We ran DFT-PBEsol on CrB-type ScSi (Cmcm) and found that its electron-phonon coupling constant λ is 0.224 and its electrons' mean free path at 300 K is 9.160 nm. When AlB2-type ZrB₂ (+0.5% isotropic strain within the (10-10) plane) is calculated with DFT-r2SCAN, the electron-phonon coupling constant λ is 0.129 and the electrons' mean free path at 300 K is 45.78 nm. We ran DFT-PBEsol on AgW₃ (Pm-3m) and found that its electron-phonon coupling constant λ is 0.453 and its electrons' mean free path at 300 K is 7.242 nm. When rock-salt LaS (Fm-3m) (at 1 GPa) is calculated with DFT-PBEsol, the electron-phonon coupling constant λ is 0.343 and the electrons' mean free path at 300 K is 8.338 nm. We ran DFT-PBEsol on rock-salt YS (Fm-3m) and found that its electron-phonon coupling constant λ is 0.610 and its electrons' mean free path at 300 K is 5.145 nm. When hexagonal MgB₂ (-2.4% isotropic strain within the (11-20) plane) is calculated with DFT-PBEsol (remark: doubtful), the electron-phonon coupling constant λ is 0.553. Experiment gives unstrained MgB2 (P6/mmm) an electron–phonon coupling constant of 0.9 (by McMillan's formula, from measured Tc and average phonon energy, mu* = 0.1 assumed). When fcc Ti is calculated with DFT-PBEsol (remark: doubtful), the electron-phonon coupling constant λ is 1.187. In the lab, Ti (hcp, P63/mmc) shows an electron–phonon coupling constant of 0.38. When rock-salt TiN (Fm-3m) (under 4.5 GPa pressure) is calculated with DFT-r2SCAN, the electron-phonon coupling constant λ is 0.730 and the electrons' mean free path at 300 K is 3.974 nm. We ran DFT-r2SCAN on fcc Ca (under 1 GPa pressure) and found that its electron-phonon coupling constant λ is 0.133 and its electrons' mean free path at 300 K is 21.29 nm. When rock-salt TaC (Fm-3m) is calculated with DFT-r2SCAN, the electron-phonon coupling constant λ is 0.978 and the electrons' mean free path at 300 K is 3.634 nm. Experimentally, TaC (Fm-3m) has an electron–phonon coupling constant of 0.62. We ran DFT-PBEsol on Na (Im-3m) and found that its electron-phonon coupling constant λ is 0.182 and its electrons' mean free path at 300 K is 38.88 nm. Experimentally, it has an electron–phonon coupling constant of 0.16 (recommended thermodynamic lambda). We ran DFT-PBEsol on Zr3Sc (Pm-3m) and found that its electron-phonon coupling constant λ is 1.194 and its electrons' mean free path at 300 K is 2.022 nm. We ran DFT-PBEsol on antiperovskite InLa₃N and found that its electron-phonon coupling constant λ is 0.367 and its electrons' mean free path at 300 K is 6.162 nm. When Rb (Im-3m) is calculated with DFT-r2SCAN, the electron-phonon coupling constant λ is 0.098 and the electrons' mean free path at 300 K is 52.73 nm. When L12 ScPt3 (Pm-3m) is calculated with DFT-r2SCAN (remark: doubtful), the electron-phonon coupling constant λ is 0.333. When AuIn2 (Fm-3m) is calculated with DFT-r2SCAN, the electron-phonon coupling constant λ is 0.408 and the electrons' mean free path at 300 K is 15.22 nm. When In (I4/mmm) (+1.5% biaxial strain in the (110) plane, other dimensions held) is calculated with DFT-PBEsol, the electron-phonon coupling constant λ is 1.036 and the electrons' mean free path at 300 K is 8.298 nm. Measurements on unstrained In (I4/mmm) find an electron–phonon coupling constant of 0.69 (by McMillan's formula, inverted McMillan formula from Tc and the Debye temperature). We ran DFT-PBEsol on AuCu3-type ScIn3 (Pm-3m) and found that its electron-phonon coupling constant λ is 0.511 and its electrons' mean free path at 300 K is 8.505 nm. When ZnBa (Pm-3m) (fixed BaCd cell) is calculated with DFT-PBEsol, the electron-phonon coupling constant λ is 0.573 and the electrons' mean free path at 300 K is 4.840 nm. We ran DFT-PBEsol on hcp Cd (-0.75% isotropic strain within the (10-10) plane) and found that its electron-phonon coupling constant λ is 0.423 and its electrons' mean free path at 300 K is 16.99 nm. In experiments on unstrained Cd (P63/mmc), the electron–phonon coupling constant is 0.42 (empirical value). We ran DFT-PBEsol on IrO₂ (P4₂/mnm) (-2.25% isotropic strain within the (100) plane) and found that its electron-phonon coupling constant λ is 0.167 and its electrons' mean free path at 300 K is 15.13 nm. When fluorite-type NbH2 (Fm-3m) is calculated with DFT-r2SCAN, the electron-phonon coupling constant λ is 0.456 and the electrons' mean free path at 300 K is 6.667 nm. We ran DFT-r2SCAN on TiRu (Pm-3m) (fixed RuAl cell) and found that its electron-phonon coupling constant λ is 0.131 and its electrons' mean free path at 300 K is 40.86 nm. We ran DFT-r2SCAN on rock-salt HfC and found that its electron-phonon coupling constant λ is 0.190 and its electrons' mean free path at 300 K is 24.58 nm.